MS1 gives cubic perovskite TlNiF3 a largest single-site spin moment (m_max) of 1.741 Bohr magnetons.
As measured, W (Im-3m) has a volume of 15.85 Å³/atom (diffraction). DFT-r2SCAN predicts that W (space group Im-3m) has a cell volume per atom of 15.9 Å3/atom.
DFT-PBEsol predicts that AgNiI4 (space group C2) has a cell volume per atom of 33.6 Å3/atom.
DFT-r2SCAN predicts that ScInS2 (space group P6_3/mmc) has a computed bandgap energy of 0.67 eV.
PET-OMat-S (machine-learned potential) gives UIn (space group P4/mmm) a frequency of the lowest Γ-point optical mode (negative values denote imaginary frequencies) of 85.63 1/cm.
DFT-r2SCAN gives ZrGeO4 (space group P4/nbm) (+2% biaxial strain in the (001) plane, other dimensions held) (remark: doubtful) a hole effective mass (harmonic mean over directions) of 2.223 m_0.
DFT-PBEsol gives LiHg2TlO4 (space group I-42m) a frequency of the lowest Γ-point optical mode (negative values denote imaginary frequencies) of 20.60 1/cm.
r²SCAN+D3(BJ) predicts that HfVSe2Te2 (space group Cm) has a magnetic moment of 0.22 Bohr magnetons per atom.
LDA (VWN) predicts that Hf3GeO (space group Cmcm) has a N(E) within ~0.2 eV of EF of 0.310 states/eV per atom.
DFT-PBEsol predicts that EuAuP (space group I-4m2) has an elastic constant C13 of 65.60 GPa, an elastic constant C33 of 162.5 GPa, an elastic constant C44 of 33.47 GPa, a largest single-site spin moment (m_max) of 6.785 Bohr magnetons, a Poisson's ratio from the Hill-averaged bulk and shear moduli of 0.316 and a longitudinal sound velocity vl (polycrystalline) of 3.668 km s⁻¹.
DFT-PBEsol predicts that Mg5Ni3O8 (space group R-3m) (spins 120° order) has a magnetic moment of 0.00 Bohr magnetons per atom.
HISS predicts that VCo3 (space group P6_3/mmc) ((0001) biaxial strain, ε = -1.5%) has a computed bandgap energy of 0.00 eV.
DFT-HSE06 predicts that Zn3PdGa2Al3 (space group P-62m) has a computed bandgap energy of 0.00 eV.
PBEsol+U predicts that Ba2Fe2O5 (space group P4/mmm) (spin spiral with a rotation angle of 90°) has a magnetic moment of 0.00 Bohr magnetons per atom.
DFT (LDA) predicts that MgCo6GaC2 (space group Fm-3m) has a magnetic moment of 0.00 Bohr magnetons per atom.
mBEEF gives Ga5N2P2Sb (space group I-4m2) (remark: doubtful) a N(E) within ~0.2 eV of EF of 0.120 states/eV per atom.
DFT-PBEsol predicts that NaAuTeSe2 (space group C2/c) has a mean Na-site bond distance (CN = 9) of 3.335 Å.
vdW-DF2 gives InGaS3 (space group R3m) (remark: doubtful) a hole effective mass (harmonic mean over directions) of 0.956 m_0.
PET-OMat-S (machine-learned potential) predicts that Al3In2P2Sb3 (space group Cm) has an E_f of -0.23 eV per atom.
MN15-L predicts that NbNi2Al8 (space group Immm) (remark: doubtful: the average over energy may be far from the value at the Fermi level itself, and can even change the other way) has a N(E) within ~0.4 eV of EF of 0.297 states/eV per atom.
PET-OMAD-S (machine-learned potential) gives Hf4TeSe3 (space group C2) a cell volume per atom of 19.9 Å3/atom.
DFT-HSE06 gives Sc2CuAgO4 (space group P-6m2) a computed bandgap energy of 3.15 eV.
DFT-HSE06 gives PtCoAl (space group P63/mmc) (remark: doubtful) a cell volume per atom of 13.5 Å3/atom.
r²SCAN+rVV10 predicts that Ti2MnIr2PdAl2 (space group P-4m2) has a computed bandgap energy of 0.00 eV.